First-principles data

| Crystal | Space group | System | observed | Theory | Remark | Result |
|---|---|---|---|---|---|---|
| D019 YAl<sub>3</sub> | P6<sub>3</sub>/mmc | (0001) slab, 4.6 Å slab | - | PBE | - | work function 3.31 eV |
| InGa<sub>5</sub>Al<sub>4</sub>Sb<sub>10</sub> | Pm | - | - | PBEsol | - | energy of mixing from Ga3Al2Sb5 and In3Al2Sb5 in the Cm structure 3.586 meV/atom |
| Zn5SSe4 | Cm | neutral Zn interstitial, 30-atom cell, from the pure elements | - | PBEsol+D3 | - | formation energy 3.01 eV |
| Pd<sub>3</sub>AgCu<sub>2</sub>Sn<sub>2</sub> | Pm | - | - | PBE | - | volume 16.4 Å³/atom |
| MgZnGeO<sub>4</sub> | Imma | - | - | PBEsol | doubtful | hole mass (harmonic mean over directions) 1.359 m_e |
| BN | P-6m2 | - | optical gap 6.04 eV (deep-UV cryogenic micro-photoluminescence of the exciton) | HSE06@PBE | - | calculated band gap 5.68 eV |
| WSeTe | - | 2D sheet | - | r2SCAN | - | lattice constant a 3.436 Å; height between the outermost atoms 3.462 Å |
| TaSnS<sub>2</sub> | P6<sub>3</sub>/mmc | - | - | r2SCAN | - | density of states within about 0.4 eV of the Fermi level 0.293 states/eV per atom |
| AuInGa | F-43m | Pb substituting for In, 1 in 8 | - | PBEsol+D3(BJ) | doubtful | density of states within about 0.4 eV of the Fermi level 0.314 states/eV per atom |
| TiMoS<sub>2</sub>Se<sub>2</sub> | P3m1 | neutral Mo self-interstitial, 24 atoms per supercell, pure elements as reference | - | r2SCAN | doubtful: it includes the strain energy of another functional's geometry | formation energy 0.22 eV |
| fluorite-type LaH<sub>2</sub> | - | (311) slab, 10.1 Å slab | - | PBEsol | - | density of states within about 0.2 eV of the Fermi level 0.381 states/eV per atom |
| hcp Cd | P6<sub>3</sub>/mmc | substitutional Ga, 1 out of 36 | - | r2SCAN | - | density of states within about 0.4 eV of the Fermi level 0.228 states/eV per atom |
| ordered Sn<sub>0.25</sub>Si<sub>0.75</sub> | Fmm2 | (010) slab, hydrogen-terminated film, 9.6 Å thick | - | PBEsol | - | ionization potential 4.51 eV |
| Sb2SeTe2 | Cm | - | - | LDA | doubtful: it includes the strain energy of another functional's geometry | formation energy -0.14 eV/atom |
| stishovite (SiO<sub>2</sub>) | - | (100) slab, 14.7 Å slab | bulk SiO2 (P42/mnm): optical gap 8.75 eV (single crystal, 290 K, optical absorption threshold) | HSEsol | - | calculated band gap 6.48 eV |
| PdNiGe<sub>2</sub> | Pmn2<sub>1</sub> | (010) slab, 16.7 Å slab | - | MACE-MPA-0 (machine-learned potential) | - | surface energy 1.23 J/m2 |
| zinc-blende ZnS | F-43m | (110) surface, 5.7 Å film | ionisation energy 7.5 eV ((110) face, photoemission) | WC | - | ionization potential 6.02 eV |
| Te-I | - | (10-11) slab, 14.8 Å slab | - | PET-MAD-S 1.6 (machine-learned potential) | - | surface energy 0.31 J/m2 |
| 3R-MoSSe | R3m | sheet, 1 layer | - | LDA | doubtful | ionization potential 6.12 eV |
| Ni<sub>2</sub>In<sub>3</sub> | P-3m1 | - | formation enthalpy -104 kJ/mol (at 298 K) | PBEsol | - | formation energy -0.21 eV/atom |
| GeHfN<sub>2</sub>O | Cm | - | - | MACE-MPA-0+D3(BJ) (machine-learned potential) | - | volume 15.4 Å³/atom |
| MnFe<sub>2</sub>Ni<sub>9</sub> | P-3m1 | - | - | PBEsol | - | density of states within about 0.4 eV of the Fermi level 0.828 states/eV per atom; spin polarisation near the Fermi level -33.19 %; largest spin moment on one atom 3.084 μB |
| HfO<sub>2</sub> | P2<sub>1</sub>2<sub>1</sub>2 | (010) slab, 5.1 Å slab | - | HSE06@PBE | - | ionization potential 5.15 eV |
| Ga5N2P2As | R3m | neutral H interstitial, 40-atom cell, from the pure elements | - | PBE | doubtful: it includes the strain energy of another functional's geometry | formation energy 0.32 eV |